First-principles data

compound; space group; case; theory; remark; result; experiment
orthorhombic Ga2AlAs3; Imm2; +2% biaxial strain parallel to (001), zero out-of-plane strain; HSE06@PBE; -; computed E_g^dir 1.308 eV; -
hexagonal CdS; -; -1.2% biaxial strain parallel to (11-20); PBEsol; -; average volume per atom 24.6 Å^3/atom; unstrained CdS (P63mc): volume 25.12 Å³/atom (diffraction)
hexagonal Y4As2Te3; P-6m2; -; PBEsol; -; "density 5.444 g/cm3; mean nearest-neighbor separation 2.963 Å; cell length a 8.951 Å; length of lattice vector c 3.905 Å; mean Te-site bond distance (CN = 4) 2.899 Å"; -
MoTe2; -; sheet, -0.5% in-plane biaxial strain; HSE06; -; ionization potential 5.20 eV; -
Ni2AlAs; Pmc21; -; LDA; -; density of electronic states g(E) within roughly 0.2 eV on either side of the Fermi level 0.381 states/eV per atom; -
trigonal ordered SnSe1.5Te0.5; P3m1; -; PBE+D3(BJ); -; formation energy from the elements -0.15 eV atom⁻¹; -
1T-TiSe2; P-3m1; +0.75% biaxial strain in the (0001) plane; PBE+D3(BJ); -; "cell length a 3.508 Å; length of lattice vector c 5.835 Å; density 5.497 g/cm3; mean nearest-neighbor separation 2.546 Å; d_min(Ti–first shell) 2.546 Å; first-shell Ti bond distance (max.) 2.546 Å"; "unstrained TiSe2 (CdI2 type (C6), P-3m1): a = 3.54, c = 5.99 Å; unstrained TiSe2 (hexagonal, P-3m1): density 5.26 g/cm³"
rhombohedral ScZnInO4; R3m; ε_[11-20] = -1.6%, uniaxial; SevenNet-l3i5+D3(BJ) (machine-learned potential); without LO-TO splitting; highest optical phonon frequency at Γ 605 cm⁻¹; -
tetragonal ordered PbHf0.5Ti0.5O3; P4mm; +1.6% biaxial strain parallel to (001), zero out-of-plane strain; PBE; -; computed E_g^dir 2.121 eV; -
rhombohedral Au2In3Sb; R3m; -; WC; -; density of electronic states g(E) within roughly 0.2 eV on either side of the Fermi level 0.374 states/eV per atom; -
rhombohedral Sr3W2O9; R-3c; -; MACE-MPA-0 (machine-learned potential); -; average volume per atom 13.8 Å^3/atom; -
hexagonal Cu12AlZnBi2; P-6m2; under uniaxial strain of -2.4% in the [11-20] direction, other dimensions fixed; r2SCAN; -; density of electronic states g(E) within roughly 0.4 eV on either side of the Fermi level 0.297 states/eV per atom; -
monoclinic ordered Sn0.5Ge0.5Sb2Te4; Cm; -; PBE+D3(BJ); doubtful: the gap is so narrow that the bands may be crossed or inverted; computed band gap 0.09 eV; -
trigonal Sc3InAl2N6; P3m1; external pressure of 8 GPa; HSEsol; -; computed band gap 1.52 eV; -
tetragonal CSi7; I-42m; -; GFN1-xTB (tight binding); -; "Hill shear modulus 56.44 GPa; isotropic Young's modulus in the Voigt–Reuss–Hill (VRH) scheme 144.3 GPa; second-order elastic constant C11 161.2 GPa; second-order elastic constant C12 81.64 GPa; second-order elastic constant C13 82.56 GPa"; -
delafossite CuInO2; -; -; MACE-MPA-0 (machine-learned potential); -; average volume per atom 14.4 Å^3/atom; volume 13.60 Å³/atom (diffraction)
tetragonal ordered Hf0.25Ti0.75Se2; P-4m2; external pressure of 1 GPa; LDA; -; average volume per atom 20.4 Å^3/atom; -
HoBi; Fm-3m; +3% shear strain between [110] and [001]; PBE; -; magnetization M 1.87 Bohr magnetons per atom; -
cristobalite-type BPO4; I-4; fixed BAsO4 cell; PET-OMat-S (machine-learned potential); -; "Hill shear modulus 63.21 GPa; isotropic Young's modulus in the Voigt–Reuss–Hill (VRH) scheme 128.1 GPa; second-order elastic constant C11 136.5 GPa; second-order elastic constant C12 -51.22 GPa; second-order elastic constant C13 25.78 GPa; second-order elastic constant C33 150.7 GPa"; -
orthorhombic IrPt2; Immm; +3% biaxial strain parallel to (001); LDA; doubtful: the average over energy may be far from the value at the Fermi level itself, and can even change the other way; density of electronic states g(E) within roughly 0.2 eV on either side of the Fermi level 1.767 states/eV per atom; -
tetragonal PbZnSTe; P4/mmm; -; PET-MAD-S 1.6 (machine-learned potential); -; average volume per atom 25.9 Å^3/atom; -
BaSrAu10; P6/mmm; -; PBEsol; -; "cell length a 5.634 Å; length of lattice vector c 9.173 Å; density 14.45 g/cm3; mean nearest-neighbor separation 2.880 Å"; -
orthorhombic Ga2AlN3; Imm2; -; PW91; doubtful: it includes the strain energy of another functional's geometry; formation energy from the elements -0.73 eV atom⁻¹; -
M'-YTaO4; P2/c; +2.4% biaxial strain in the (010) plane; PBEsol; -; "cell length a 5.227 Å; cell parameter along the b axis 5.300 Å; length of lattice vector c 5.414 Å; density 7.444 g/cm3; mean nearest-neighbor separation 1.991 Å; d_min(Ta–first shell) 1.883 Å"; "YTaO4 (M' monoclinic, P2/c): density 7.55 g/cm³ (lightly doped phosphor); YTaO4 (P2/c): a = 5.11, c = 5.292 Å (XRD, on the paper's own axes)"